First-principles data

Compound  Space group  Case  Theory  Remark  Result  experiment
La3Lu2Ga3O12(100)  Ia-3d, cubic  -  r2SCAN meta-GGA  may be polar  surface energy 1.84 J/m2  -
CdSc2Se4  Fd-3m, cubic  -  HSE06 hybrid DFT  -  computed band gap 1.37 eV  -
Y3GaSe2  Immm, orthorhombic  -  r2SCAN meta-GGA  -  energy of formation -1.66 eV/atom  -
BaZn(CO3)F2  P63/m  -  r2SCAN meta-GGA  -  lattice thermal conductivity in its best direction at 300 K by the Boltzmann equation in r2SCAN 1.97 W/(m K)  -
YNiAl2  Cmcm, orthorhombic  -  r2SCAN meta-GGA  -  width of the hyperbolic range of photon energy 0.00 eV; chroma C* 4; lightness L* 78.2; redness a* -2; yellowness b* 3; least plasma energy over polarisations 3.07 eV  -
spinel CuCr2Se4  -  gap: HSE06, wavelength: 193, period: 100, width: 30, height: 150  an index that was given by hand  with an index that was given by hand  wire-grid extinction ratio at 193 nm 15.2 dB; wire-grid transmittance at 193 nm 27 %; film's refractive index n at 193 nm 1.31; film's extinction coefficient k at 193 nm 1.87  -
BaNb2O6  Pbam, orthorhombic  -  HSE06 hybrid DFT  -  lattice thermal conductivity along a at 300 K by the Boltzmann equation in HSE06 6.31 W/(m K); lattice thermal conductivity along b at 300 K by the Boltzmann equation in HSE06 1.71 W/(m K); lattice thermal conductivity along c at 300 K by the Boltzmann equation in HSE06 1.55 W/(m K); free path beyond which half of the heat is carried at 300 K by the Boltzmann equation in HSE06 3.6 nm; mean lattice thermal conductivity with one isotope of each element at 300 K by the Boltzmann equation in HSE06 3.19 W/(m K); share of the heat-carrying phonons' scattering that is by four-phonon collisions at 300 K by the Boltzmann equation in HSE06 9.8 %  -
Pd3AgBi  P2_1/m, monoclinic  gap: HSE06, wavelength: 193, period: 100, width: 30, height: 150  r2SCAN+rVV10, with independent particles  -  film's refractive index n at 193 nm 1.45; film's extinction coefficient k at 193 nm 1.57  -
GeSi7O16  Immm  -  r2SCAN meta-GGA  -  density 4.56 g/cm³; energy above competing phases 136 meV/atom; cohesive energy 6.15 eV/atom  -
CaLaMgTaO6  Pc  temperature: 300  HSE06 hybrid DFT  -  lattice thermal conductivity along c at 300 K by the Boltzmann equation in HSE06 3.26 W/(m K)  -
AgInTe2  I-42d  -  HSE06+D3  -  energy of formation -0.30 eV/atom  formation enthalpy -115.1 kJ/mol, or -0.2982 eV/atom (powder, 298 K, solid-state EMF at 420-489 K)
Nd5ThSb6  C2/m  -  r2SCAN+rVV10  -  energy of formation -1.41 eV/atom  -
Ho3Fe4Ge4(121)  Immm, orthorhombic  -  r2SCAN meta-GGA  -  surface energy 1.36 J/m2  -
MnPd5(0001)  P-62m, hexagonal  -  r2SCAN meta-GGA  -  surface energy 1.48 J/m2  -
MnSeO3  Pnma, orthorhombic  -  r2SCAN+U  -  largest atomic moment 4.27 μB; magnetisation 0.00 T; lead of parallel spins over the best other order -14 meV per magnetic atom  ordered moment 4.64 μB (perovskite, for Mn, 2.6 K, neutron powder diffraction)
Ho2CdS4  Fd-3m  -  TASK  4f levels left out  computed band gap 2.31 eV  -